PBEsol run on Mn2ReFeB4 [Pm] finished: net magnetic moment = 0.68 μB per atom
r2SCAN run on rock salt NaBr [Fm-3m] finished: lattice constant a = 5.919 Å, density = 3.296 g/cm³, mean distance to the nearest neighbour = 2.959 Å, mean distance from Br to its 6 nearest neighbours = 2.959 Å [expt.: a = 5.97 Å, density = 3.2 g/cm³ (cubic, 298 K)]
PBEsol run on Al1 As4 B1 Ga1 In1 [Pm] finished: volume = 21.5 Å³ per atom
PBEsol run on O4 Sc1 Ta1 [I41/a] (remark: doubtful: the cell is unstable against strain in DFT) finished: elastic constant C11 = 337.3 GPa, elastic constant C12 = 156.9 GPa, elastic constant C13 = 65.69 GPa, elastic constant C33 = 254.5 GPa, elastic constant C44 = 8.04 GPa
PBEsol run on O2 Zr1 [P42/nmc], +2% equibiaxial strain in (100) finished: calculated band gap = 3.97 eV [expt.: unstrained O2 Zr1 (tetragonal, P42/nmc): band gap = 5.8 eV]
WC run on zinc blende CdSe, uniaxial [111] strain of -0.8% finished: volume = 28.0 Å³ per atom [expt.: unstrained CdSe (P63mc): volume = 28.05 Å³/atom (diffraction)]
r2SCAN+rVV10 run on BaFeSO6 [P312] (remark: doubtful) finished: hole mass (harmonic mean over directions) = 3.013 m_e
HSE06 run on In4 S1 Sb4 Zn1 [R3m] finished: calculated smallest direct gap = 0.287 eV
r2SCAN run on As1 Ca1 Cl1 O2 [P21/m] finished: mean electron effective mass = 0.78 electron masses
vdW-DF2 run on B4 N3 P1 [Cm], under biaxial strain of -1.5% in the (001) plane, other dimensions fixed finished: calculated smallest direct gap = 1.742 eV
r2SCAN run on Ga2 La1 Ni4 Y1 [P-6m2] finished: density of states within about 0.2 eV of the Fermi level = 0.597 states/eV per atom
SevenNet-0 (machine-learned potential) run on Ta5Pt [C2/m], +0.75% biaxial strain in the (100) plane finished: volume = 17.9 Å³ per atom
r2SCAN run on Ba2 Bi1 F2 Sb1 Zn2 [P4mm] finished: formation energy = -1.95 eV per atom
r2SCAN run on BaCoS2O8 [C2/m] finished: formation energy = -1.92 eV per atom
HSE06 run on Al3 As5 B1 Ga1 [R3m], +1.5% equibiaxial strain in (0001) finished: lowest optical phonon at the zone centre (negative if imaginary) = 51.25 cm⁻¹
MGGAC run on Al1 As1 P1 Tl1 [P-4m2] (remark: doubtful) finished: mean electron effective mass = 0.12 electron masses
PBEsol run on Al1 As5 In4 [R3m] finished: formation energy = -0.22 eV per atom
PBEsol run on Pt3AuAl8 [Pm-3m] finished: calculated band gap = 0.00 eV
r2SCAN run on B2 Cu1 Zr2 [Cmmm], fixed Ti2CuB2 cell finished: density of states within about 0.2 eV of the Fermi level = 0.390 states/eV per atom, Drude plasma energy (mean over directions) = 4.792 eV, resistivity times mean free path, ρλ (mean over directions) = 11.61 10⁻¹⁶ Ω m²
PET-OMat-S (machine-learned potential) run on K2 Pb1 Sb2 Sn1 [P3m1] (remark: without LO-TO splitting) finished: highest zone-center phonon frequency = 166 cm⁻¹
MACE-MPA-0 (machine-learned potential) run on Al2 B1 Ga2 N5 [Imm2] finished: formation energy = -0.84 eV per atom
PBEsol run on Al1 B2 N3 [P-4m2] finished: volume = 7.2 Å³ per atom
r2SCAN run on Ga1 Si1 Ti1 [Cmcm], uniaxial [010] strain of +1.6% finished: density of states within about 0.2 eV of the Fermi level = 0.493 states/eV per atom, energy relative to the unstrained cell = 1.789 meV/atom, uniaxial stress, positive in tension = 2.361 GPa
revM06 run on Al3 As2 Ga1 P2 [Amm2], 4 GPa finished: calculated smallest direct gap = 3.397 eV